tetragonal LaSi2TaO8 (space group I-4m2, #119) | GGA-PBE (remark: without LO-TO splitting) | highest Γ-point phonon frequency 1008 cm⁻¹
WSiO4 (space group I-4m2) | MACE-MPA-0 (machine-learned potential) (remark: without LO-TO splitting) | highest Γ-point phonon frequency 737 cm⁻¹
tetragonal AlTaO4 (space group I-4m2, #119), (001) plane strained biaxially by -3% | GGA-PBE (remark: without LO-TO splitting) | highest Γ-point phonon frequency 793 cm⁻¹
trigonal HfSnSSe3 (space group P3m1, #156), at a pressure of 3 GPa | PBE+D3(BJ) (remark: without LO-TO splitting) | highest Γ-point phonon frequency 332 cm⁻¹
ZrWC2 (space group P-6m2), +2% biaxial strain in the (0001) plane | GGA-PBEsol (remark: without LO-TO splitting) | highest Γ-point phonon frequency 672 cm⁻¹
B1 HfN | MS2 (remark: without LO-TO splitting) | highest Γ-point phonon frequency 517 cm⁻¹
tetragonal La2TiScO6 (space group P4/mmm, #123) | SevenNet-0 (machine-learned potential) (remark: without LO-TO splitting) | highest Γ-point phonon frequency 658 cm⁻¹
monoclinic AuAlS3 (space group Cc, #9) | PET-MAD-S 1.6 (machine-learned potential) (remark: without LO-TO splitting) | highest Γ-point phonon frequency 442 cm⁻¹
cubic La2CdS4 (space group Fd-3m, #227) | GGA-PBE (remark: without LO-TO splitting) | highest Γ-point phonon frequency 288 cm⁻¹
CuIn2AsS2 (space group I-4m2), on the lattice of CuIn2SbS2 | PBE+D3(BJ) (remark: doubtful: differences from other cells or methods may come from unequal k-meshes, smearings or other settings; without LO-TO splitting) | highest Γ-point phonon frequency 273 cm⁻¹
CsCl-type TlCl | GGA-PBEsol (remark: without LO-TO splitting) | highest Γ-point phonon frequency 57 cm⁻¹ [experimental value: zone-centre TO phonon = 63 cm⁻¹ (infrared reflectivity oscillator fit)]
rock-salt PbTe (space group Fm-3m, #225), uniaxial strain ε = +1.5% along [001] | GGA-PBE (remark: without LO-TO splitting) | highest Γ-point phonon frequency 27 cm⁻¹ [experimental value: unstrained PbTe (Fm-3m): highest zone-centre phonon = 31.69 cm⁻¹ (300 K, zone-centre TO phonon)]
tetragonal Pb2ZrTiO6 (space group P4/mmm, #123) | MACE-MPA-0 (machine-learned potential) (remark: without LO-TO splitting) | highest Γ-point phonon frequency 716 cm⁻¹
tetragonal NiGaZn2 (space group P4/mmm, #123) | GGA-PBE (remark: without LO-TO splitting) | highest Γ-point phonon frequency 216 cm⁻¹
elpasolite Cs2LiYCl6 (space group Fm-3m) | GGA-PBE (remark: without LO-TO splitting) | highest Γ-point phonon frequency 266 cm⁻¹
L12 TaCo3 (space group Pm-3m) | GGA-PBE (remark: without LO-TO splitting) | highest Γ-point phonon frequency 256 cm⁻¹
tetragonal SiS2 (space group I-42d) | GGA-PBEsol (remark: without LO-TO splitting) | highest Γ-point phonon frequency 542 cm⁻¹ [experimental value: SiS2 (bulk chain structure of edge-sharing tetrahedra, Ibam): highest zone-centre phonon = 630 cm⁻¹ (Raman)]
C, atomically thin sheet | PBE+D3(BJ) (remark: without LO-TO splitting) | highest Γ-point phonon frequency 1569 cm⁻¹
TlMnLaMoO6 (space group F-43m) | PET-OMat-S (machine-learned potential) (remark: without LO-TO splitting) | highest Γ-point phonon frequency 744 cm⁻¹
BiInSe3, atomically thin sheet, under an in-plane biaxial strain of +3% | MACE-MPA-0 (machine-learned potential) (remark: without LO-TO splitting) | highest Γ-point phonon frequency 205 cm⁻¹
orthorhombic VNCl (space group Cmmm, #65) | PET-OMat-S (machine-learned potential) (remark: without LO-TO splitting) | highest Γ-point phonon frequency 763 cm⁻¹
4H-Ge (space group P63/mmc) | GFN1-xTB (tight binding) (remark: without LO-TO splitting) | highest Γ-point phonon frequency 228 cm⁻¹ [experimental value: Ge (diamond, Fd-3m): highest zone-centre phonon = 300.7 cm⁻¹ (single crystal, 298 K, Raman scattering)]
rutile TiO2, (001) plane strained biaxially by +0.75% | GGA-PBE (remark: without LO-TO splitting) | highest Γ-point phonon frequency 765 cm⁻¹ [experimental value: unstrained TiO2 (rutile, P42/mnm): highest zone-centre phonon = 826 cm⁻¹ (B2g, highest Raman-active mode)]
HfZrN2 (space group P4/mmm), +3% biaxial strain in the (001) plane | GGA-PBE (remark: without LO-TO splitting) | highest Γ-point phonon frequency 514 cm⁻¹
calcite-type CdCO3 | GGA-PBEsol (remark: without LO-TO splitting) | highest Γ-point phonon frequency 1389 cm⁻¹ [experimental value: highest zone-centre phonon = 1393 cm⁻¹ (powder, Raman at ambient conditions)]
Hg2SSe (space group P3m1), +1% uniaxial strain along [0001] | PET-OMat-S (machine-learned potential) (remark: without LO-TO splitting) | highest Γ-point phonon frequency 221 cm⁻¹
BVO4 (space group Cmmm) | GGA-PBEsol (remark: without LO-TO splitting) | highest Γ-point phonon frequency 907 cm⁻¹
B2AsSb (space group P3m1), -2.4% biaxial strain in the (0001) plane, other dimensions held | PET-OMAD-S (machine-learned potential) (remark: without LO-TO splitting) | highest Γ-point phonon frequency 681 cm⁻¹
δ-NbN | GGA-PBEsol (remark: without LO-TO splitting) | highest Γ-point phonon frequency 408 cm⁻¹
trigonal GeSi5 (space group P3m1, #156), (0001) plane strained biaxially by +0.75% | PET-OMat-S (machine-learned potential) (remark: without LO-TO splitting) | highest Γ-point phonon frequency 489 cm⁻¹
trigonal Sc4GaAlAs6 (space group P3m1, #156) | MACE-MPA-0 (machine-learned potential) (remark: without LO-TO splitting) | highest Γ-point phonon frequency 316 cm⁻¹
trigonal MgHg5S3Se3 (space group P3m1, #156) | PET-MAD-S 1.6 (machine-learned potential) (remark: without LO-TO splitting) | highest Γ-point phonon frequency 300 cm⁻¹